evGW0 gives TlTaS₃ [Pnma, no. 62] (structure from r2SCAN relaxation) a computed Eg^dir of 1.44 eV. When it is measured, the optical gap is 0.78 eV (at an unstated temperature).
vdW-DF3-opt2 gives Tl₃AsSe₃ [R3m, no. 160] a unit-cell parameter a of 9.922 Å and a lattice parameter c of 7.119 Å. Measurements on it find a = 9.8, c = 7.08 Å.
revPBE predicts that SiI₄ [Pa-3, no. 205] (remark: it relaxed far from the starting structure) has a computed Eg^dir of 2.94 eV.
HSE predicts that LiBaB₉O₁₅ [R-3c, no. 167] (structure from r2SCAN relaxation) has a computed bandgap energy of 7.4 eV.
r2SCAN-L predicts that KB₆ [Pm-3m, no. 221] has a formation energy per atom of -0.1 eV/atom.
r2SCAN+D4 predicts that B1 KCl has a computed Eg^dir of 5.87 eV. Experimentally, it has a band gap of 8.7 eV.
r²SCAN gives monoclinic ZnWO₄ a bulk modulus of 162 GPa. In experiments on ZnWO4 (P2/c), the bulk modulus is 145 GPa (wolframite).
revTPSS predicts that Ba₂ZnV₂O₈ [P2₁/c, no. 14] has a computed bandgap energy of 3.6 eV.